## orthorhombic tridymite (O₂Si) (C222₁), biaxial ε∥ = +2.4%, (010) plane
r²SCAN results
energy relative to the unstrained cell: 1.091 meV/atom
mean in-plane stress, positive in tension: 0.733 GPa

## GeNi (P2₁3)
GGA-PBEsol results
volume: 12.6 Å³ per atom
measured: GeNi (Pnma): volume = 13.40 Å³/atom (diffraction)

## BaO₅Ti₂ (C2/m), 12 GPa
r²SCAN results
hole mass (harmonic mean over directions): 2.536 m_e

## Li4HgP2 (R-3m)
rSCAN results
calculated smallest direct gap: 1.699 eV

## Al₂PtTi (P4/mmm)
PET-OMat-S (machine-learned potential) results
volume: 15.5 Å³ per atom

## Co₃Ga₂IrMn₂ (P-4m2)
rev-vdW-DF2 results
magnetic moment: 1.02 μB per atom

## Pt₂S₃Se₃Ti (P3m1), at the lattice parameters of HfPt₂S₃Se₃
rVV10 results
calculated band gap: 0.00 eV

## Br₃RbV (P6₃/mmc), uniaxially strained by -0.75% along [1-100]
LDA results
largest spin moment on one atom: 3.104 μB
measured: unstrained Br3RbV (hexagonal, P63/mmc): ordered moment = 1.5 μB (for V, extrapolated to 0 K)

## Mo2RhAg5 (Amm2)
PET-OMat-S (machine-learned potential) results
formation energy: 0.54 eV per atom

## CsCN (Pmmn)
GGA-PBEsol results
remark: doubtful
hole mass (harmonic mean over directions): 1.984 m_e

## Mo₂NbSe₂Te₄ (P3m1)
PBEsol+SOC results
density of states within about 0.2 eV of the Fermi level: 0.522 states/eV per atom

## BaMoO₆W (P-31m)
GGA-PBEsol results
calculated band gap: 0.00 eV

## moissanite-6H (CSi), +3.6% shear deformation between [11-20] and [1-100]
HSE results
electron effective mass: 0.47 electron masses
measured: unstrained CSi (6H, P63mc): electron mass = 0.69 m_e

## BaMoO₄ (I4₁/a), 16 GPa
HSE results
calculated smallest direct gap: 5.662 eV
measured: BaMoO4 (scheelite, I41/a) at ambient pressure: optical gap = 4.47 eV (powder, ball-milled 30 min at 850 rpm, crystallite size 27 nm, UV-Vis absorption)

## Ba₂Li₄S₅SeSn₂Te₂ (Cm)
GGA-PBEsol results
volume: 25.6 Å³ per atom

## BeN₂OZn₃ (P4/mmm)
HISS results
remark: doubtful
calculated smallest direct gap: 2.276 eV